{"compound": "Pt2SnSb", "space_group": "P-6m2", "method": "r²SCAN", "volume [Å³ per atom]": 20.5}
{"compound": "C15 ZrV2", "space_group": "Fd-3m", "method": "r²SCAN", "volume [Å³ per atom]": 17.0, "expt.": "volume 17.01 Å³/atom (diffraction)"}
{"compound": "beta-ZrNBr", "method": "HSE06+D3", "volume [Å³ per atom]": 17.9, "expt.": "ZrNBr (Pmmn): volume 21.37 Å³/atom (diffraction)"}
{"compound": "HgTe", "space_group": "F-43m", "method": "GGA-PBE", "volume [Å³ per atom]": 36.8, "expt.": "volume 34.01 Å³/atom (diffraction)"}
{"compound": "LaPdGe (lanthanum palladium germanide)", "space_group": "I4₁md", "method": "GGA-PBEsol", "volume [Å³ per atom]": 22.4}
{"compound": "BiCdO2Br", "space_group": "Amm2", "method": "HSE06+D3", "volume [Å³ per atom]": 19.3}
{"compound": "La2PtGe", "space_group": "P4/mmm", "method": "r²SCAN", "volume [Å³ per atom]": 25.4}
{"compound": "ZrSnBr6", "space_group": "P312", "method": "r²SCAN+rVV10", "volume [Å³ per atom]": 33.7}
{"compound": "Gd₅Ni₃ intermetallic", "space_group": "P6₃/mcm", "method": "r²SCAN", "volume [Å³ per atom]": 23.2}
{"compound": "SrZn₂P₂ (strontium zinc phosphide)", "space_group": "P-3m1", "method": "r²SCAN", "volume [Å³ per atom]": 20.5}
{"compound": "BiSF", "space_group": "I4/m", "method": "r²SCAN", "volume [Å³ per atom]": 26.1}
{"compound": "Ba₂IrAu intermetallic", "space_group": "Fm-3m", "method": "GGA-PBE", "volume [Å³ per atom]": 29.1}
{"compound": "ThPBr", "space_group": "Pmmn", "method": "r²SCAN+D4", "volume [Å³ per atom]": 32.1}
{"compound": "BaCo2Si2", "space_group": "I4/mmm", "method": "GGA-PBE", "volume [Å³ per atom]": 18.8}
{"compound": "Ni₂Al₂Si (nickel aluminum silicide)", "space_group": "P3m1", "method": "r²SCAN", "volume [Å³ per atom]": 12.9}
{"compound": "Ni₃Ga₇ intermetallic", "space_group": "Im-3m", "method": "r²SCAN+rVV10", "volume [Å³ per atom]": 14.5}
{"compound": "TaSi₂ (tantalum silicide)", "space_group": "I4/mmm", "method": "GGA-PBE", "volume [Å³ per atom]": 14.8, "expt.": "TaSi2 (P6422): volume 14.47 Å³/atom (diffraction)"}
{"compound": "Ba4Sb2Te", "space_group": "I-42d", "method": "r²SCAN+rVV10", "volume [Å³ per atom]": 40.7}
{"compound": "cubic InAs", "space_group": "F-43m", "method": "r²SCAN+rVV10", "volume [Å³ per atom]": 28.1, "expt.": "volume 27.79 Å³/atom (diffraction)"}
{"compound": "Cs₅Mo₄O₁₆H₃", "space_group": "R3", "method": "r²SCAN", "volume [Å³ per atom]": 21.5}
{"compound": "Ni₇Cd₂B₇ (nickel cadmium boride)", "space_group": "Imma", "method": "r²SCAN", "volume [Å³ per atom]": 9.6}
{"compound": "half-Heusler PtScSb", "method": "r²SCAN", "volume [Å³ per atom]": 21.4}
{"compound": "Ni₂NdGeSi", "space_group": "I4mm", "method": "r²SCAN", "volume [Å³ per atom]": 16.1}
{"compound": "HfSi₂PoO₈", "space_group": "I-4m2", "method": "r²SCAN", "volume [Å³ per atom]": 11.6}
{"compound": "TiYO₃Br", "space_group": "C2/m", "method": "r²SCAN", "volume [Å³ per atom]": 15.7}
{"compound": "Nd₃CuAl₅ intermetallic", "space_group": "P-6", "system": "spin-restricted", "method": "r²SCAN", "volume [Å³ per atom]": 22.1}
{"compound": "SrRu₃C (strontium ruthenium carbide)", "space_group": "Pm-3m", "method": "r²SCAN", "volume [Å³ per atom]": 14.8}
{"compound": "Rb2CaHf11N16", "space_group": "P21/c", "method": "r²SCAN", "volume [Å³ per atom]": 15.2}
{"compound": "colquiriite AlCaLiF₆", "method": "r²SCAN", "volume [Å³ per atom]": 11.6, "expt.": "volume 11.63 Å³/atom (diffraction)"}
{"compound": "TaS₂Cl₂", "space_group": "C2/m", "method": "r²SCAN+rVV10", "volume [Å³ per atom]": 25.2}
{"compound": "GeVSe", "space_group": "P4/nmm", "method": "r²SCAN", "volume [Å³ per atom]": 16.8}
{"compound": "RaAcGaO₄ (radium actinium gallium oxide)", "space_group": "I4mm", "method": "r²SCAN", "volume [Å³ per atom]": 15.3}